Simulation summary

With HSE03, we obtain for an Al substitutional on Ga (Al_{Ga}) (site 1 of 3) in ordered CuIn0.25Ga0.75O2 [P2/m, no. 10] (1 in every 6 substituted) a calculated largest energy gap near the Fermi level of 2.004 eV and a calculated ε(lowest unoccupied) − ε(highest occupied) of 2.004 eV.
Calculations on a Si substitutional on Ge (Si_{Ge}) in C5Ge3 [P-43m, no. 215] (1 in every 24 substituted) with r²SCAN yield a calculated largest energy gap near the Fermi level of 1.343 eV and a calculated ε(lowest unoccupied) − ε(highest occupied) of 1.343 eV.
With PBE0@PBE, we obtain for alpha-LiNOSi a calculated largest energy gap near the Fermi level of 7.606 eV and a calculated ε(lowest unoccupied) − ε(highest occupied) of 7.606 eV.
With LAK, we obtain for S substituting for Se in SnGe2SeTe2 [P3m1] (1 in 4) a calculated largest energy gap near the Fermi level of 0.447 eV and a calculated ε(lowest unoccupied) − ε(highest occupied) of 0.447 eV.
Calculations on Nb substituting for Hf in Li2HfWO6 [R3] (1 in 4) with PW91 yield a calculated largest energy gap near the Fermi level of 2.626 eV and a calculated ε(lowest unoccupied) − ε(highest occupied) of 0.000 eV.
Calculations on Ga4SeS3 [P3m1] (under -0.8% of biaxial strain in the (0001) plane) with PBE yield a calculated largest energy gap near the Fermi level of 1.471 eV and a calculated ε(lowest unoccupied) − ε(highest occupied) of 1.471 eV.
With mBJ, we obtain for an As substitutional on P (As_{P}) in HfN3P [Amm2, no. 38] (1 in every 6 substituted) a calculated largest energy gap near the Fermi level of 1.941 eV and a calculated ε(lowest unoccupied) − ε(highest occupied) of 1.941 eV.
Calculations on a neutral S vacancy in Cd2SSe [P3m1] (36-atom cell) with HSE06@PBE yield a calculated largest energy gap near the Fermi level of 2.179 eV and a calculated ε(lowest unoccupied) − ε(highest occupied) of 2.179 eV.
Calculations on neutral O in an interstitial position (O_{i}) in silicon-I (32 atoms per supercell) with HSE06 yield a calculated largest energy gap near the Fermi level of 1.169 eV and a calculated ε(lowest unoccupied) − ε(highest occupied) of 1.169 eV. Measurements on undoped Si (adamantine, Fd-3m) find a band gap of 1.12 eV (300 K).
With r²SCAN, we obtain for an isolated sheet of germanium telluride a calculated largest energy gap near the Fermi level of 0.555 eV and a calculated ε(lowest unoccupied) − ε(highest occupied) of 0.555 eV.
Calculations on hexagonal GaInO3 with PBE yield a calculated largest energy gap near the Fermi level of 1.301 eV and a calculated ε(lowest unoccupied) − ε(highest occupied) of 1.301 eV. Measurements on GaInO3 (β-Ga2O3 type, C2/m) find a band gap of 3.3 eV (approximate).
Calculations on the sodium copper selenide NaCuSe [P4/nmm, no. 129] with HSE06 yield a calculated largest energy gap near the Fermi level of 1.260 eV and a calculated ε(lowest unoccupied) − ε(highest occupied) of 1.260 eV.
Calculations on Br2NbSSe [C2/m, no. 12] with r²SCAN yield a calculated largest energy gap near the Fermi level of 1.095 eV and a calculated ε(lowest unoccupied) − ε(highest occupied) of 1.095 eV.
With WC, we obtain for Ga4AlP3As2 [Imm2] a calculated largest energy gap near the Fermi level of 0.930 eV and a calculated ε(lowest unoccupied) − ε(highest occupied) of 0.930 eV.
With LDA, we obtain for ordered Na0.5Li0.5NbO3 [R3, no. 146] a calculated largest energy gap near the Fermi level of 4.042 eV and a calculated ε(lowest unoccupied) − ε(highest occupied) of 4.042 eV.
Calculations on CdNa2O4Si [C222_1, no. 20] with HSE06@PBE yield a calculated largest energy gap near the Fermi level of 4.090 eV and a calculated ε(lowest unoccupied) − ε(highest occupied) of 4.090 eV.
With HSE06, we obtain for P substituting for S in KYS2 [R-3m] (1 in 26) a calculated largest energy gap near the Fermi level of 1.785 eV, a calculated ε(lowest unoccupied) − ε(highest occupied) of 1.088 eV, a cell spin magnetic moment of 1 Bohr magnetons and a largest single-site spin moment (m_max) of 0.307 Bohr magnetons. When KYS2 (R-3m) is measured, the band gap is 4.01 eV (doped, band edge in photoluminescence excitation).
Calculations on a S substitutional on Br (S_{Br}) in AsBr3Cl2Mg4 [P31m, no. 157] (1 in every 9 substituted) with r²SCAN yield a calculated largest energy gap near the Fermi level of 1.447 eV and a calculated ε(lowest unoccupied) − ε(highest occupied) of 1.136 eV.
With r2SCAN+D3(BJ), we obtain for a Ta substitutional on Ti (Ta_{Ti}) in S2Se2SnTi [P3m1, no. 156] (1 in every 4 substituted) a calculated largest energy gap near the Fermi level of 0.331 eV and a calculated ε(lowest unoccupied) − ε(highest occupied) of 0.000 eV.
With HSE06@PBE, we obtain for Al2As3Ga4P3 [P1, no. 1] a calculated largest energy gap near the Fermi level of 2.179 eV and a calculated ε(lowest unoccupied) − ε(highest occupied) of 2.179 eV.
With r2SCAN+D3(BJ), we obtain for the magnesium lithium phosphide MgLiP [P-62m, no. 189] a calculated largest energy gap near the Fermi level of 0.692 eV and a calculated ε(lowest unoccupied) − ε(highest occupied) of 0.692 eV. In experiments on MgLiP (F-43m), the optical gap is 2.43 eV (taken as a direct gap, at an unstated temperature).
With HSE03, we obtain for a neutral As-on-In antisite in zinc-blende InAs [F-43m] (32-atom cell) a calculated largest energy gap near the Fermi level of 0.492 eV and a calculated ε(lowest unoccupied) − ε(highest occupied) of 0.492 eV. As measured, undoped InAs (zinc blende, F-43m) has a band gap of 0.36 eV.
Calculations on neutral antisite Se on the S sublattice (Se_{S}) in ordered AlSe0.5S0.5 [R3m, no. 160] (28 atoms per supercell) with HSE06@PBE yield a calculated largest energy gap near the Fermi level of 1.936 eV and a calculated ε(lowest unoccupied) − ε(highest occupied) of 1.936 eV.
With TASK, we obtain for a neutral Si vacancy (site 6 of 9) in GeSi9 [Cm] (30-atom cell) a calculated largest energy gap near the Fermi level of 0.275 eV and a calculated ε(lowest unoccupied) − ε(highest occupied) of 0.000 eV.